In the lab, BaZrO3 (Pm-3m) shows a Poisson's ratio of 0.237 (polycrystal, 96% dense, 298 K) and a Debye temperature of 544 K (from elastic constants, ultrasonic pulse echo). At the PBE level, cubic barium zirconate shows a ν_H of 0.238, a v_L (polycrystal) of 6.773 km/s, an aggregate shear-wave velocity V_S of 3.971 km/s and an elastic Debye temperature θ_D of 527.5 K. According to PBEsol, CsKPtF6 (F-43m) has a mean atomic volume of 18.4 Å3/atom. According to PBE, SrPbZrTiO6 (Pmm2, no. 25) (uniaxial [001] strain of -3%) has a theoretical VBM–CBM gap of 2.40 eV. At the rSCAN level, YSc4In2N7 (yttrium scandium indium nitride) (Cm, no. 8) (uniaxial [010] strain of +3.6%) shows a theoretical direct band gap of 1.296 eV. At the r2SCAN+D3(BJ) level, AlB3N3As (Pmm2, no. 25) (remark: doubtful) shows an electron effective mass m* of 0.62 m_0. At the GW (G₀W₀@PBE) level, ordered NaCl0.5Br0.5 (R-3m, no. 166) shows a theoretical VBM–CBM gap of 6.86 eV. At the LAK level, intermetallic TiCoNiAl (Pmmm, no. 47) (remark: doubtful: it includes the strain energy of another functional's geometry) shows a formation energy from the elements of -0.36 eV/atom. At the vdW-DF-C09 level, In7GaZrSe7 (indium gallium zirconium selenide) (P3m1, no. 156) shows a formation energy from the elements of -0.39 eV/atom. In the lab, unstrained PbTiO3 (I4/m) shows a volume of 14.65 Å³/atom (293 K, diffraction). According to PBEsol, pre-perovskite lead titanate ((001) in-plane biaxial strain of +0.75%) has a mean atomic volume of 14.6 Å3/atom. At the HSE06@PBE level, B2NAs (P-6m2) shows a theoretical direct band gap of 0.752 eV. According to PET-MAD-S 1.6 (machine-learned potential), ordered Hg0.25Zn0.75Te (Amm2, no. 38) has a mean atomic volume of 30.2 Å3/atom. According to PBEsol, anti-NiAs-type niobium nitride (uniaxial [0001] strain of +1.6%) has an electronic DOS in a window of about ±0.2 eV centered on the Fermi energy of 0.196 states/eV per atom, an average electron speed at the Fermi level of 4.458 10⁵ m/s, a strain energy of 4.653 meV/atom and a stress along the uniaxial loading direction (positive for tension) of 9.112 GPa. According to revPBE, HfSiC2 (P3m1, no. 156) has an electron effective mass m* of 0.75 m_0. According to MACE-MPA-0 (machine-learned potential), intermetallic FeCoSn2 (P6/mmm, no. 191) has a compression modulus of 122 GPa. According to PBE, BaPbSn2O6 (Pmm2) (+2% biaxial strain in the (100) plane, other dimensions held) (remark: doubtful) has a strain energy of 9.275 meV/atom. In the lab, FeVO4 (P-1) shows an ordered moment of 4.51 μB (for Fe, the largest of three sites, along the ellipse's major axis, at 2 K, by neutron diffraction). According to vdW-DF-C09, FeVO4 (Immm) has an electronic DOS in a window of about ±0.4 eV centered on the Fermi energy of 0.696 states/eV per atom and a largest local magnetic moment (spin contribution) of 1.440 μ_B. In experiments on Ba2MgB6O12 (R-3), a = 7.094, c = 16.721 Å (293 K, diffraction). According to PBE, Ba2MgB6O12 (R-3) has a length of lattice vector a of 7.151 angstrom, a cell parameter along the c axis of 17.07 angstrom, a D_calc of 3.663 g/cc, a mean nearest-neighbour distance of 1.531 angstrom, a shortest O–X distance (X in the first shell) of 1.330 angstrom and a maximum first-shell bond length around oxygen of 1.418 angstrom. At the PBE level, HfZr2TiS8 (hafnium zirconium titanium sulfide) (Amm2, no. 38) shows a formation energy from the elements of -1.40 eV/atom. At the r²SCAN level, Ba2ZrTiO6 (P4/mmm) (-3% uniaxial strain along [110]) shows a strain energy of 11.71 meV/atom and a stress along the uniaxial loading direction (positive for tension) of -9.449 GPa. According to PET-MAD-S 1.6 (machine-learned potential), greenockite (cadmium sulfide) (initial structure: wurtzite) has an energy relative to the P63mc phase of -2.68 meV/atom. At the PW91+SOC level, As (Pm-3m) (remark: doubtful) shows an electronic DOS in a window of about ±0.2 eV centered on the Fermi energy of 0.431 states/eV per atom. According to AM05, YGaGe (yttrium gallium germanide) (P-62m, no. 189) (with the lattice vectors of YGaPb) (remark: doubtful) has an electronic DOS in a window of about ±0.2 eV centered on the Fermi energy of 0.549 states/eV per atom. At the PBE level, ordered Si0.5Ge0.5 (I-4m2, no. 119) shows an electronic DOS in a window of about ±0.2 eV centered on the Fermi energy of 0.371 states/eV per atom and an average electron speed at the Fermi level of 13.06 10⁵ m/s. According to PBE, Na2LiCo3O6 (sodium lithium cobalt oxide) (C2/m, no. 12) ((001) in-plane biaxial strain of +3%) has a length of lattice vector a of 13.53 angstrom, a b of 2.993 angstrom, a cell parameter along the c axis of 5.946 angstrom, a D_calc of 4.719 g/cc, a mean nearest-neighbour distance of 2.027 angstrom and a shortest O–X distance (X in the first shell) of 1.937 angstrom. At the WC level, PdCo2B (palladium cobalt boride) (Pnma, no. 62) (remark: doubtful: it includes the strain energy of another functional's geometry) shows a formation energy from the elements of -0.13 eV/atom. At the PBE+D3(BJ) level, ReSSe (P3m1, no. 156) shows a D_calc of 9.256 g/cc, a mean nearest-neighbour distance of 2.450 angstrom, a length of lattice vector a of 3.141 angstrom, a cell parameter along the c axis of 24.97 angstrom and a mean Re-site bond distance (CN = 6) of 2.469 angstrom. At the r2SCAN+rVV10 level, LuCuF2Cl2 (P4mm, no. 99) shows a formation energy from the elements of -2.54 eV/atom. At the PBE level, Cu3CSe (Pmmm, no. 47) (uniaxial [100] strain of +0.5%) shows a maximum first-shell bond length around copper of 2.003 angstrom and an avg. transverse strain ε_T of -0.132 %. At the WC level, YInAlN3 (yttrium indium aluminum nitride) (P4mm, no. 99) (remark: doubtful: so small a gap may close between the k-points) shows a theoretical VBM–CBM gap of 0.04 eV. At the r2SCAN+D3(BJ) level, ordered In0.5Ga0.5Se (P4/mmm, no. 123) shows an electronic DOS in a window of about ±0.2 eV centered on the Fermi energy of 0.360 states/eV per atom and an average electron speed at the Fermi level of 8.389 10⁵ m/s. At the r2SCAN+D3(BJ) level, In3GaSe3S (P3m1, no. 156) (at 1 gigapascals) shows a mean atomic volume of 26.7 Å3/atom. At the PBE+D3(BJ) level, ordered W0.5Mo0.5S2 (P-6m2, no. 187) ((0001) in-plane biaxial strain of +1.5%) shows an ε(0) of 12.5.